DFT results

When delafossite CuInO₂ (element: Cu) is calculated with PBEsol, harmonic, the lowest non-acoustic phonon frequency at Γ using the PBEsol functional (negative values denote imaginary modes) is 125 cm^-1, the highest zone-centre vibrational frequency in PBEsol neglecting LO–TO splitting is 655 cm^-1, the PBEsol-calculated frequency of the lowest-lying cell-doubling phonon (negative for an unstable mode) is 37 cm^-1, the GGA-PBEsol frequency of the leading phonon instability (negative, 0 if absent) is 0 cm^-1, the upper edge of the PBEsol phonon spectrum is 708 cm^-1 and the mean vibrational frequency calculated with the PBEsol functional is 304 cm^-1. When it is measured, the highest zone-centre phonon is 678 cm⁻¹ (3-layer polytype, powder, Raman).
We ran PBEsol, harmonic on HfSi (Cmcm, No. 63) and found that its lowest non-acoustic phonon frequency at Γ using the PBEsol functional (negative values denote imaginary modes) is 118 cm^-1, its highest zone-centre vibrational frequency in PBEsol neglecting LO–TO splitting is 419 cm^-1, its PBEsol-calculated frequency of the lowest-lying cell-doubling phonon (negative for an unstable mode) is 78 cm^-1, its GGA-PBEsol frequency of the leading phonon instability (negative, 0 if absent) is 0 cm^-1, its upper edge of the PBEsol phonon spectrum is 436 cm^-1 and its mean vibrational frequency calculated with the PBEsol functional is 237 cm^-1.
When Rh2BeGe (Fm-3m) is calculated with PBEsol, harmonic, the lowest non-acoustic phonon frequency at Γ using the PBEsol functional (negative values denote imaginary modes) is 184 cm^-1, the highest zone-centre vibrational frequency in PBEsol neglecting LO–TO splitting is 316 cm^-1, the PBEsol-calculated frequency of the lowest-lying cell-doubling phonon (negative for an unstable mode) is 96 cm^-1, the GGA-PBEsol frequency of the leading phonon instability (negative, 0 if absent) is 0 cm^-1, the upper edge of the PBEsol phonon spectrum is 381 cm^-1 and the mean vibrational frequency calculated with the PBEsol functional is 209 cm^-1.
We ran PBEsol, harmonic on Ti₂SnAs (P-6m2, No. 187) (element: Sn) and found that its lowest non-acoustic phonon frequency at Γ using the PBEsol functional (negative values denote imaginary modes) is 94 cm^-1, its highest zone-centre vibrational frequency in PBEsol neglecting LO–TO splitting is 330 cm^-1, its PBEsol-calculated frequency of the lowest-lying cell-doubling phonon (negative for an unstable mode) is 67 cm^-1, its GGA-PBEsol frequency of the leading phonon instability (negative, 0 if absent) is 0 cm^-1, its upper edge of the PBEsol phonon spectrum is 330 cm^-1 and its mean vibrational frequency calculated with the PBEsol functional is 185 cm^-1.
When Si₃O₄NCl (Cm, No. 8) is calculated with PBEsol, harmonic, the lowest non-acoustic phonon frequency at Γ using the PBEsol functional (negative values denote imaginary modes) is 95 cm^-1, the highest zone-centre vibrational frequency in PBEsol neglecting LO–TO splitting is 1090 cm^-1, the PBEsol-calculated frequency of the lowest-lying cell-doubling phonon (negative for an unstable mode) is 61 cm^-1, the GGA-PBEsol frequency of the leading phonon instability (negative, 0 if absent) is 0 cm^-1, the upper edge of the PBEsol phonon spectrum is 1150 cm^-1 and the mean vibrational frequency calculated with the PBEsol functional is 515 cm^-1.
We ran PBEsol, harmonic on TaRuGe (Pnma, No. 62) (element: Ge) and found that its lowest non-acoustic phonon frequency at Γ using the PBEsol functional (negative values denote imaginary modes) is 65 cm^-1, its highest zone-centre vibrational frequency in PBEsol neglecting LO–TO splitting is 305 cm^-1, its PBEsol-calculated frequency of the lowest-lying cell-doubling phonon (negative for an unstable mode) is 20 cm^-1, its GGA-PBEsol frequency of the leading phonon instability (negative, 0 if absent) is 0 cm^-1, its upper edge of the PBEsol phonon spectrum is 307 cm^-1 and its mean vibrational frequency calculated with the PBEsol functional is 171 cm^-1.
When NbCuB₄ (P6/mmm, No. 191) is calculated with PBEsol, harmonic, the lowest non-acoustic phonon frequency at Γ using the PBEsol functional (negative values denote imaginary modes) is -93 cm^-1, the highest zone-centre vibrational frequency in PBEsol neglecting LO–TO splitting is 878 cm^-1, the PBEsol-calculated frequency of the lowest-lying cell-doubling phonon (negative for an unstable mode) is -105 cm^-1, the GGA-PBEsol frequency of the leading phonon instability (negative, 0 if absent) is -105 cm^-1 and the upper edge of the PBEsol phonon spectrum is 888 cm^-1.
We ran PBEsol, harmonic on Li7B2 (P-6m2) and found that its lowest non-acoustic phonon frequency at Γ using the PBEsol functional (negative values denote imaginary modes) is 39 cm^-1, its highest zone-centre vibrational frequency in PBEsol neglecting LO–TO splitting is 675 cm^-1, its PBEsol-calculated frequency of the lowest-lying cell-doubling phonon (negative for an unstable mode) is 19 cm^-1, its GGA-PBEsol frequency of the leading phonon instability (negative, 0 if absent) is 0 cm^-1, its upper edge of the PBEsol phonon spectrum is 816 cm^-1 and its mean vibrational frequency calculated with the PBEsol functional is 335 cm^-1.
When Tc6CoGe (P-6m2) is calculated with PBEsol, harmonic, the lowest non-acoustic phonon frequency at Γ using the PBEsol functional (negative values denote imaginary modes) is 56 cm^-1, the highest zone-centre vibrational frequency in PBEsol neglecting LO–TO splitting is 256 cm^-1, the PBEsol-calculated frequency of the lowest-lying cell-doubling phonon (negative for an unstable mode) is 73 cm^-1, the GGA-PBEsol frequency of the leading phonon instability (negative, 0 if absent) is 0 cm^-1, the upper edge of the PBEsol phonon spectrum is 278 cm^-1 and the mean vibrational frequency calculated with the PBEsol functional is 187 cm^-1.
We ran PBEsol, harmonic on TiCuSn (P6₃mc, No. 186) (element: Sn) and found that its lowest non-acoustic phonon frequency at Γ using the PBEsol functional (negative values denote imaginary modes) is 76 cm^-1, its highest zone-centre vibrational frequency in PBEsol neglecting LO–TO splitting is 239 cm^-1, its PBEsol-calculated frequency of the lowest-lying cell-doubling phonon (negative for an unstable mode) is 67 cm^-1, its GGA-PBEsol frequency of the leading phonon instability (negative, 0 if absent) is 0 cm^-1, its upper edge of the PBEsol phonon spectrum is 260 cm^-1 and its mean vibrational frequency calculated with the PBEsol functional is 161 cm^-1.
We ran PBEsol, harmonic on KScCr₂O₈ (P-3, No. 147) and found that its lowest non-acoustic phonon frequency at Γ using the PBEsol functional (negative values denote imaginary modes) is 39 cm^-1, its highest zone-centre vibrational frequency in PBEsol neglecting LO–TO splitting is 1024 cm^-1, its PBEsol-calculated frequency of the lowest-lying cell-doubling phonon (negative for an unstable mode) is -31 cm^-1, its GGA-PBEsol frequency of the leading phonon instability (negative, 0 if absent) is -31 cm^-1 and its upper edge of the PBEsol phonon spectrum is 1036 cm^-1.
We ran PBEsol, harmonic on SrScHO₂ (P4/mmm, No. 123) and found that its lowest non-acoustic phonon frequency at Γ using the PBEsol functional (negative values denote imaginary modes) is -69 cm^-1, its highest zone-centre vibrational frequency in PBEsol neglecting LO–TO splitting is 1739 cm^-1, its PBEsol-calculated frequency of the lowest-lying cell-doubling phonon (negative for an unstable mode) is -222 cm^-1, its GGA-PBEsol frequency of the leading phonon instability (negative, 0 if absent) is -222 cm^-1 and its upper edge of the PBEsol phonon spectrum is 1930 cm^-1.
We ran PBEsol, harmonic on Pb2ZnTeO6 (R3) (element: Te) and found that its lowest non-acoustic phonon frequency at Γ using the PBEsol functional (negative values denote imaginary modes) is 56 cm^-1, its highest zone-centre vibrational frequency in PBEsol neglecting LO–TO splitting is 678 cm^-1, its PBEsol-calculated frequency of the lowest-lying cell-doubling phonon (negative for an unstable mode) is 41 cm^-1, its GGA-PBEsol frequency of the leading phonon instability (negative, 0 if absent) is 0 cm^-1, its upper edge of the PBEsol phonon spectrum is 684 cm^-1 and its mean vibrational frequency calculated with the PBEsol functional is 271 cm^-1.
We ran PBEsol, harmonic on Ca₄LaN₃ (R-3m, No. 166) and found that its lowest non-acoustic phonon frequency at Γ using the PBEsol functional (negative values denote imaginary modes) is 17 cm^-1, its highest zone-centre vibrational frequency in PBEsol neglecting LO–TO splitting is 475 cm^-1, its PBEsol-calculated frequency of the lowest-lying cell-doubling phonon (negative for an unstable mode) is 9 cm^-1, its GGA-PBEsol frequency of the leading phonon instability (negative, 0 if absent) is 0 cm^-1, its upper edge of the PBEsol phonon spectrum is 475 cm^-1 and its mean vibrational frequency calculated with the PBEsol functional is 224 cm^-1.
When NbAu2 (P6/mmm) (element: Au) is calculated with PBEsol, harmonic, the lowest non-acoustic phonon frequency at Γ using the PBEsol functional (negative values denote imaginary modes) is 58 cm^-1, the highest zone-centre vibrational frequency in PBEsol neglecting LO–TO splitting is 177 cm^-1, the PBEsol-calculated frequency of the lowest-lying cell-doubling phonon (negative for an unstable mode) is 47 cm^-1, the GGA-PBEsol frequency of the leading phonon instability (negative, 0 if absent) is 0 cm^-1, the upper edge of the PBEsol phonon spectrum is 200 cm^-1 and the mean vibrational frequency calculated with the PBEsol functional is 134 cm^-1.
When NaPdTl2 (P4/mmm) is calculated with PBEsol, harmonic, the lowest non-acoustic phonon frequency at Γ using the PBEsol functional (negative values denote imaginary modes) is 52 cm^-1, the highest zone-centre vibrational frequency in PBEsol neglecting LO–TO splitting is 145 cm^-1, the PBEsol-calculated frequency of the lowest-lying cell-doubling phonon (negative for an unstable mode) is -11 cm^-1 and the upper edge of the PBEsol phonon spectrum is 173 cm^-1.
When Ba₃O₂Te (Immm, No. 71) is calculated with PBEsol, harmonic, the lowest non-acoustic phonon frequency at Γ using the PBEsol functional (negative values denote imaginary modes) is 46 cm^-1, the highest zone-centre vibrational frequency in PBEsol neglecting LO–TO splitting is 345 cm^-1, the PBEsol-calculated frequency of the lowest-lying cell-doubling phonon (negative for an unstable mode) is 28 cm^-1, the GGA-PBEsol frequency of the leading phonon instability (negative, 0 if absent) is 0 cm^-1, the upper edge of the PBEsol phonon spectrum is 394 cm^-1 and the mean vibrational frequency calculated with the PBEsol functional is 141 cm^-1.
We ran PBEsol, harmonic on SrPt₃P (P4mm, No. 99) and found that its lowest non-acoustic phonon frequency at Γ using the PBEsol functional (negative values denote imaginary modes) is 82 cm^-1, its highest zone-centre vibrational frequency in PBEsol neglecting LO–TO splitting is 415 cm^-1, its PBEsol-calculated frequency of the lowest-lying cell-doubling phonon (negative for an unstable mode) is 51 cm^-1, its GGA-PBEsol frequency of the leading phonon instability (negative, 0 if absent) is 0 cm^-1, its upper edge of the PBEsol phonon spectrum is 425 cm^-1 and its mean vibrational frequency calculated with the PBEsol functional is 152 cm^-1.
When TbB2C2 (P4/mbm) (element: Tb) is calculated with PBEsol, harmonic, the lowest non-acoustic phonon frequency at Γ using the PBEsol functional (negative values denote imaginary modes) is 120 cm^-1, the highest zone-centre vibrational frequency in PBEsol neglecting LO–TO splitting is 1340 cm^-1, the PBEsol-calculated frequency of the lowest-lying cell-doubling phonon (negative for an unstable mode) is 98 cm^-1, the GGA-PBEsol frequency of the leading phonon instability (negative, 0 if absent) is 0 cm^-1, the upper edge of the PBEsol phonon spectrum is 1345 cm^-1 and the mean vibrational frequency calculated with the PBEsol functional is 585 cm^-1.
When LiMgPtSi (F-43m, No. 216) (element: Pt) is calculated with PBEsol, harmonic, the lowest non-acoustic phonon frequency at Γ using the PBEsol functional (negative values denote imaginary modes) is 155 cm^-1, the highest zone-centre vibrational frequency in PBEsol neglecting LO–TO splitting is 401 cm^-1, the PBEsol-calculated frequency of the lowest-lying cell-doubling phonon (negative for an unstable mode) is 56 cm^-1, the GGA-PBEsol frequency of the leading phonon instability (negative, 0 if absent) is 0 cm^-1, the upper edge of the PBEsol phonon spectrum is 433 cm^-1 and the mean vibrational frequency calculated with the PBEsol functional is 241 cm^-1.
We ran PBEsol, harmonic on Pd₃AuH (Pm-3m, No. 221) and found that its lowest non-acoustic phonon frequency at Γ using the PBEsol functional (negative values denote imaginary modes) is 125 cm^-1, its highest zone-centre vibrational frequency in PBEsol neglecting LO–TO splitting is 347 cm^-1, its PBEsol-calculated frequency of the lowest-lying cell-doubling phonon (negative for an unstable mode) is 77 cm^-1, its GGA-PBEsol frequency of the leading phonon instability (negative, 0 if absent) is 0 cm^-1, its upper edge of the PBEsol phonon spectrum is 564 cm^-1 and its mean vibrational frequency calculated with the PBEsol functional is 192 cm^-1.
We ran PBEsol, harmonic on rock-salt CoO (Fm-3m) and found that its lowest non-acoustic phonon frequency at Γ using the PBEsol functional (negative values denote imaginary modes) is 355 cm^-1, its highest zone-centre vibrational frequency in PBEsol neglecting LO–TO splitting is 372 cm^-1, its PBEsol-calculated frequency of the lowest-lying cell-doubling phonon (negative for an unstable mode) is -110 cm^-1, its GGA-PBEsol frequency of the leading phonon instability (negative, 0 if absent) is -110 cm^-1 and its upper edge of the PBEsol phonon spectrum is 459 cm^-1. When it is measured, the highest zone-centre phonon is 363.1 cm⁻¹ (distorted rocksalt, antiferromagnetic, single crystal, 8 K, infrared reflectivity).
When LaTaO4 (Cmc21) is calculated with PBEsol, harmonic, the lowest non-acoustic phonon frequency at Γ using the PBEsol functional (negative values denote imaginary modes) is 55 cm^-1, the highest zone-centre vibrational frequency in PBEsol neglecting LO–TO splitting is 816 cm^-1, the PBEsol-calculated frequency of the lowest-lying cell-doubling phonon (negative for an unstable mode) is -36 cm^-1, the GGA-PBEsol frequency of the leading phonon instability (negative, 0 if absent) is -36 cm^-1 and the upper edge of the PBEsol phonon spectrum is 891 cm^-1. Measurements on LaTaO4 (P21/c) find a highest zone-centre phonon of 832 cm⁻¹ (polycrystal, 97.5% dense, infrared reflectivity fit).
We ran PBEsol, harmonic on BaBeSn₃ (Pm-3m, No. 221) and found that its lowest non-acoustic phonon frequency at Γ using the PBEsol functional (negative values denote imaginary modes) is -93 cm^-1, its highest zone-centre vibrational frequency in PBEsol neglecting LO–TO splitting is 368 cm^-1, its PBEsol-calculated frequency of the lowest-lying cell-doubling phonon (negative for an unstable mode) is -95 cm^-1, its GGA-PBEsol frequency of the leading phonon instability (negative, 0 if absent) is -95 cm^-1 and its upper edge of the PBEsol phonon spectrum is 371 cm^-1.
When rock-salt ZrN (Fm-3m, No. 225) is calculated with PBEsol, harmonic, the lowest non-acoustic phonon frequency at Γ using the PBEsol functional (negative values denote imaginary modes) is 500 cm^-1, the highest zone-centre vibrational frequency in PBEsol neglecting LO–TO splitting is 500 cm^-1, the PBEsol-calculated frequency of the lowest-lying cell-doubling phonon (negative for an unstable mode) is 164 cm^-1, the GGA-PBEsol frequency of the leading phonon instability (negative, 0 if absent) is 0 cm^-1, the upper edge of the PBEsol phonon spectrum is 525 cm^-1 and the mean vibrational frequency calculated with the PBEsol functional is 338 cm^-1.
When CaPd3Be2 (P6/mmm) is calculated with PBEsol, harmonic, the lowest non-acoustic phonon frequency at Γ using the PBEsol functional (negative values denote imaginary modes) is 91 cm^-1, the highest zone-centre vibrational frequency in PBEsol neglecting LO–TO splitting is 567 cm^-1, the PBEsol-calculated frequency of the lowest-lying cell-doubling phonon (negative for an unstable mode) is -43 cm^-1, the GGA-PBEsol frequency of the leading phonon instability (negative, 0 if absent) is -43 cm^-1 and the upper edge of the PBEsol phonon spectrum is 600 cm^-1.
We ran PBEsol, harmonic on Li₂CuSb (F-43m, No. 216) (element: Sb) and found that its lowest non-acoustic phonon frequency at Γ using the PBEsol functional (negative values denote imaginary modes) is 132 cm^-1, its highest zone-centre vibrational frequency in PBEsol neglecting LO–TO splitting is 366 cm^-1, its PBEsol-calculated frequency of the lowest-lying cell-doubling phonon (negative for an unstable mode) is 50 cm^-1, its GGA-PBEsol frequency of the leading phonon instability (negative, 0 if absent) is 0 cm^-1, its upper edge of the PBEsol phonon spectrum is 414 cm^-1 and its mean vibrational frequency calculated with the PBEsol functional is 211 cm^-1.
We ran PBEsol, harmonic on TiNiB (Cmcm, No. 63) and found that its lowest non-acoustic phonon frequency at Γ using the PBEsol functional (negative values denote imaginary modes) is 193 cm^-1, its highest zone-centre vibrational frequency in PBEsol neglecting LO–TO splitting is 851 cm^-1, its PBEsol-calculated frequency of the lowest-lying cell-doubling phonon (negative for an unstable mode) is 78 cm^-1, its GGA-PBEsol frequency of the leading phonon instability (negative, 0 if absent) is 0 cm^-1, its upper edge of the PBEsol phonon spectrum is 863 cm^-1 and its mean vibrational frequency calculated with the PBEsol functional is 356 cm^-1.
We ran PBEsol, harmonic on Mg2PtBe (P63/mmc) (element: Pt, at: M) and found that its lowest non-acoustic phonon frequency at Γ using the PBEsol functional (negative values denote imaginary modes) is 73 cm^-1, its highest zone-centre vibrational frequency in PBEsol neglecting LO–TO splitting is 446 cm^-1, its PBEsol-calculated frequency of the lowest-lying cell-doubling phonon (negative for an unstable mode) is -32 cm^-1, its GGA-PBEsol frequency of the leading phonon instability (negative, 0 if absent) is -32 cm^-1, its upper edge of the PBEsol phonon spectrum is 457 cm^-1 and its PBEsol minimum phonon frequency at M (imaginary frequencies shown as negative) is -32 cm^-1.
We ran PBEsol, harmonic on Ta₂AuBe₂ (P4/mbm, No. 127) (element: Au) and found that its lowest non-acoustic phonon frequency at Γ using the PBEsol functional (negative values denote imaginary modes) is 104 cm^-1, its highest zone-centre vibrational frequency in PBEsol neglecting LO–TO splitting is 632 cm^-1, its PBEsol-calculated frequency of the lowest-lying cell-doubling phonon (negative for an unstable mode) is 79 cm^-1, its GGA-PBEsol frequency of the leading phonon instability (negative, 0 if absent) is 0 cm^-1, its upper edge of the PBEsol phonon spectrum is 632 cm^-1 and its mean vibrational frequency calculated with the PBEsol functional is 295 cm^-1.
When SrCo2Ge2 (I4/mmm) (element: Ge) is calculated with PBEsol, harmonic, the lowest non-acoustic phonon frequency at Γ using the PBEsol functional (negative values denote imaginary modes) is 144 cm^-1, the highest zone-centre vibrational frequency in PBEsol neglecting LO–TO splitting is 299 cm^-1, the PBEsol-calculated frequency of the lowest-lying cell-doubling phonon (negative for an unstable mode) is 80 cm^-1, the GGA-PBEsol frequency of the leading phonon instability (negative, 0 if absent) is 0 cm^-1, the upper edge of the PBEsol phonon spectrum is 299 cm^-1 and the mean vibrational frequency calculated with the PBEsol functional is 186 cm^-1.
We ran PBEsol, harmonic on NaLi₂Br₃ (Cmc2₁, No. 36) and found that its lowest non-acoustic phonon frequency at Γ using the PBEsol functional (negative values denote imaginary modes) is 38 cm^-1, its highest zone-centre vibrational frequency in PBEsol neglecting LO–TO splitting is 335 cm^-1, its PBEsol-calculated frequency of the lowest-lying cell-doubling phonon (negative for an unstable mode) is 13 cm^-1, its GGA-PBEsol frequency of the leading phonon instability (negative, 0 if absent) is 0 cm^-1, its upper edge of the PBEsol phonon spectrum is 366 cm^-1 and its mean vibrational frequency calculated with the PBEsol functional is 161 cm^-1.